Simulation summary

With DFT (r2SCAN), we obtain for Ag2GeMgSe4 (#5) a density of 5.059 g/cm^3 and an avg. NN distance rNN of 2.472 Å. With DFT (PBEsol), we obtain for Al4MnPd2 (#166) (no spin) an average DOS within approximately ±0.4 eV of the Fermi level of 0.759 states/eV per atom and an E − EFM (FM-initialized reference) of 144.2 meV per Mn atom. With DFT (PBEsol), we obtain for Ga3NP2 (#156) a modulus of rigidity (Hill average) of 52.49 GPa, a modulus of elasticity (Hill average) of 133.8 GPa, an elastic stiffness c11 of 166.5 GPa, an elastic stiffness c12 of 65.70 GPa, an elastic stiffness c13 of 53.21 GPa and an elastic stiffness c33 of 215.8 GPa. As measured, ZrSe2 (P-3m1) has a smallest direct gap of 1.61 eV. Calculations on zirconium(IV) selenide (ZrSe2) (#166) with HSE06+D3(BJ) yield a theoretical minimum direct energy gap of 1.878 eV. With DFT (r2SCAN), we obtain for Ti2Fe2Rh2SiAl (P-4m2) an average DOS within approximately ±0.2 eV of the Fermi level of 0.405 states/eV per atom, a spin polarization near EF of 99.63 % and a maximum site-projected spin moment of 0.893 Bohr magnetons. With DFT (r2SCAN), we obtain for AgSSeY (#4) (at 8 GPa) a directionally averaged hole effective mass (harmonic mean) of 0.481 m_0. Calculations on CuFe3Si4 (#146) with rMS-RPBEl yield an average DOS within approximately ±0.2 eV of the Fermi level of 0.606 states/eV per atom, a spin polarization near EF of -68.78 % and a maximum site-projected spin moment of 0.449 Bohr magnetons. With r2SCAN+rVV10, we obtain for CrHf2Si2 (#12) (no spin) (remark: doubtful: it includes the strain energy of another functional's geometry) a ΔE vs. ferromagnetic start of 205.8 meV per Cr atom. With DFT (r2SCAN), we obtain for F5NiRb2 (#123) (spins alternating (001) planes) a maximum site-projected spin moment of 0.832 Bohr magnetons and a ΔE relative to the ferromagnetic (FM) start of -115.9 meV per Ni atom. Experiment gives unstrained AuSn (P63/mmc) a volume of 22.35 Å³/atom (diffraction). With CHGNet 0.3.0 (machine-learned potential), we obtain for delta-AuSn (+2% biaxial strain in the (0001) plane) a mean atomic volume of 24.3 Å³/atom. Calculations on GaGeBi2 (Fm-3m) with hybrid DFT (HSE06) yield a lowest zone-centre optic mode frequency (negative when imaginary) of 60.11 1/cm. With TPSSh, we obtain for BiGaMg2O6 (#146) a mean atomic volume of 11.0 Å³/atom. Calculations on TaCo4Al5 (P4/mmm) (+1% biaxial strain in the (001) plane) with DFT (PBEsol) yield a mean atomic volume of 12.4 Å³/atom. Calculations on Ga5Zn (#65) with r2SCAN+SOC yield an average DOS within approximately ±0.2 eV of the Fermi level of 0.330 states/eV per atom. In the lab, GeHgSe4Sr (Ama2) at ambient pressure shows a band gap of 2.42 eV (powder). With hybrid DFT (HSE06), we obtain for GeHgSe4Sr (#40) (at 2 GPa) a theoretical minimum direct energy gap of 1.958 eV. With vdW-DF2, we obtain for BeGeP4SnZn (#40) a theoretical energy band gap of 0.00 eV. Calculations on C5H7N3O3 (#14) with optB88-vdW yield a theoretical minimum direct energy gap of 1.877 eV. Calculations on BaCu2Ge (P63/mmc) with SevenNet-l3i5 (machine-learned potential) yield an elastic stiffness c44 of 9.55 GPa, a Poisson's ratio νH in the Hill approximation of 0.336, a longitudinal sound velocity vl (polycrystalline) of 3.592 km s⁻¹, a transverse elastic wave velocity in the polycrystal of 1.785 km s⁻¹ and a Debye temperature derived from elastic moduli of 211.5 K. With SCAN, we obtain for Ge3Zr5 (#193) (+2% biaxial strain in the (0001) plane) an average DOS within approximately ±0.4 eV of the Fermi level of 0.494 states/eV per atom. With hybrid DFT (HSE06), we obtain for FeNiPd2 (#123) a theoretical energy band gap of 0.00 eV. Calculations on AlNaSe2 (#122) (+0.8% uniaxial strain along [110]) with hybrid DFT (HSE06) yield a mean transverse strain ε_trans of -0.413 %. Calculations on Co3Ni2Pd3Pt2 (#99) with EAM (force field) (remark: without LO-TO splitting) yield a maximum zone-center phonon frequency (no LO-TO splitting) of 255 1/cm. Calculations on BiISr2 (#166) with DFT (LDA) yield a directionally averaged hole effective mass (harmonic mean) of 0.322 m_0, a modulus of rigidity (Hill average) of 16.20 GPa, a modulus of elasticity (Hill average) of 40.79 GPa, an elastic stiffness c11 of 53.50 GPa and an elastic stiffness c12 of 16.92 GPa. Calculations on PtTe4Ti (#10) (at 0.5 GPa) with r2SCAN+D3(BJ) yield a lattice parameter a of 5.984 Å, a b lattice parameter of 3.936 Å, a lattice constant c of 6.741 Å, a density of 7.880 g/cm^3, an avg. NN distance rNN of 2.716 Å and a minimum first-shell distance around Pt of 2.690 Å.